DFT results

When the zirconium palladium sulfide ZrPdS₄ (P2/m) (biaxially strained by -1.2% in the (100) plane) is calculated with r2SCAN+rVV10, the strain energy is 2.675 meV per atom and the ⟨σ_∥⟩ (tension positive) is -1.749 GPa.
We ran GGA-PBE on Pt₃PdGeSi₃ (Pm) (biaxially strained by +1.6% in the (001) plane) and found that its electronic density of states near the Fermi level (within about 0.2 eV) is 0.251 states/eV per atom, its strain energy is 5.374 meV per atom and its ⟨σ_∥⟩ (tension positive) is 3.442 GPa.
We ran GGA-PBEsol on InBPSb (R3m) and found that its lowest Γ-point phonon frequency excluding acoustic modes (imaginary reported as negative) is 62.74 cm-1.
We ran GGA-PBEsol on a sheet of WTe2 (+1% biaxial strain in its plane) and found that its strain energy is 2.302 meV per atom and its mean in-plane stress (σ_xx + σ_yy)/2 (negative in compression) is 1.073 N/m.
We ran r²SCAN on the cadmium magnesium selenide Cd₃MgSe₄ (R3̄m) and found that its theoretical minimum direct energy gap is 0.619 eV.
When W₃MoSe₆Te₂ (P3m1) is calculated with PBE+D3(BJ), the m_e* is 0.53 m0.
When CaGaGeH (P3m1) (+1% biaxial strain in the (0001) plane) is calculated with r²SCAN (remark: without LO-TO splitting), the highest Γ-point phonon frequency is 1254 cm-1.
As measured, Ta2O5 (Pmmm) has a volume of 12.73 Å³/atom (diffraction). When Ta2O5 (I4/mmm) is calculated with GGA-PBE, the volume is 18.8 Å³/atom.
We ran r²SCAN on In2AlGaP3As (Pmm2) (remark: without LO-TO splitting) and found that its highest Γ-point phonon frequency is 394 cm-1.
We ran MACE-MPA-0+D3(BJ) (machine-learned potential) on In3AlO6 (R3) and found that its bulk modulus B_0 is 174 GPa.
When the hafnium tantalum zirconium silicide HfTaZr₂Si₄ (Pmmm) is calculated with PET-MAD-S 1.6 (machine-learned potential), the ΔE_f is -0.42 eV/atom.
We ran r²SCAN on the Ru-Rh compound RuRh (C2) (biaxially strained by +0.5% in the (010) plane) and found that its theoretical band gap is 0.00 eV.
When rocksalt MgS is calculated with GGA-PBE, the Voigt–Reuss–Hill shear modulus is 52.18 GPa, the aggregate Young's modulus Y (VRH) is 127.0 GPa, the elastic stiffness constant C11 is 140.5 GPa, the elastic stiffness constant C12 is 41.79 GPa and the elastic stiffness constant C44 is 54.16 GPa.
We ran rev-vdW-DF2 on Pd₂TeSe₃ (Pc) (-4.5% equibiaxial strain in (001), other strain components zero) and found that its avg. NN distance r_NN is 2.509 angstrom.
We ran GGA-PBE on GeSb₂Te₄ (R3̄m) (biaxially strained by +1.5% in the (101̄0) plane) and found that its strain energy is 2.831 meV per atom and its ⟨σ_∥⟩ (tension positive) is 1.018 GPa.
When the lanthanum palladium arsenide LaPd₂As₂ (P4/mmm) is calculated with GGA-PBE, the electronic density of states near the Fermi level (within about 0.2 eV) is 0.385 states/eV per atom.
When BiSbTe3 (P3m1) (at 2 GPa) is calculated with MACE-MPA-0+D3(BJ) (machine-learned potential), the volume is 31.3 Å³/atom.
We ran GGA-PBE on the lead cadmium chloride Pb₂CdCl₆ (I4/mmm) and found that its calculated density is 4.828 g/cm3, its avg. NN distance r_NN is 2.753 angstrom, its length of lattice vector a is 5.447 angstrom, its unit cell dimension c is 17.14 angstrom and its average nearest-neighbor distance at the 6-coordinate Cd site is 2.672 angstrom.
We ran GGA-PBE on the Ag-Co-Ni-Al compound AgCoNiAl₃ (P3m1) and found that its theoretical band gap is 0.00 eV.
When the silver platinum silicide Ag₃Pt₃Si₂ (Pmmm) is calculated with MACE-MPA-0 (machine-learned potential) (remark: without LO-TO splitting), the highest Γ-point phonon frequency is 201 cm-1.
When Hf₂TiCN₂ (P3m1) (biaxially strained by +1% in the (112̄0) plane) is calculated with PW91, the theoretical band gap is 0.00 eV.
We ran r2SCAN+D3(BJ)-ATM on the scandium indium nitride Sc₇InN₈ (C2/m) (biaxially strained by +0.5% in the (010) plane) and found that its hole conductivity effective mass (directional harmonic mean) is 0.414 m0, its strain energy is 0.857 meV per atom and its ⟨σ_∥⟩ (tension positive) is 2.384 GPa.
When YLu3Ni4Sb4 (P-43m) (at 9 GPa) is calculated with r²SCAN, the lowest Γ-point phonon frequency excluding acoustic modes (imaginary reported as negative) is 93.45 cm-1.
When Hg2MgTe3 (P3m1) is calculated with AM05 (remark: doubtful: the k-mesh, or the interpolation on it, may be too coarse), the Voigt–Reuss–Hill shear modulus is 12.08 GPa, the aggregate Young's modulus Y (VRH) is 32.74 GPa, the elastic stiffness constant C11 is 59.81 GPa, the elastic stiffness constant C12 is 31.19 GPa, the elastic stiffness constant C13 is 24.81 GPa and the elastic stiffness constant C33 is 58.20 GPa.
We ran GGA-PBE on the indium aluminum phosphide In₅AlP₆ (Pm) (biaxially strained by +1% in the (001) plane) and found that its theoretical minimum direct energy gap is 0.702 eV.
When alpha-Al₂O₃ (biaxially strained by -3.6% in the (0001) plane) is calculated with LDA, the hole conductivity effective mass (directional harmonic mean) is 1.132 m0, the strain energy is 43.75 meV per atom and the ⟨σ_∥⟩ (tension positive) is -24.05 GPa.
In experiments on HfO2 (PbCl2 type, Pnma), the bulk modulus is 340 GPa. We ran GGA-PBEsol on cubic HfO₂ and found that its bulk modulus B_0 is 272 GPa.
When a sheet of MoSnSe4 is calculated with GGA-PBE, the electronic density of states near the Fermi level (within about 0.2 eV) is 0.559 states/eV per atom.
Experiment gives Si3N4 (P63/m) a volume of 10.39 Å³/atom (150 K, diffraction). When willemite-II Si₃N₄ is calculated with MACE-MPA-0 (machine-learned potential), the volume is 9.8 Å³/atom.
We ran optB88-vdW on InVS₂Se₂ (P6̄m2) and found that its electronic density of states near the Fermi level (within about 0.2 eV) is 0.663 states/eV per atom, its near-E_F spin polarization is -34.92 % and its largest single-site spin moment (m_max) is 0.596 μ_B.
When BaSrAs (Imm2) is calculated with LDA, the theoretical band gap is 0.00 eV.
We ran GGA-PBE on Ga8Te3Se2S3 (P4mm) and found that its volume is 24.4 Å³/atom.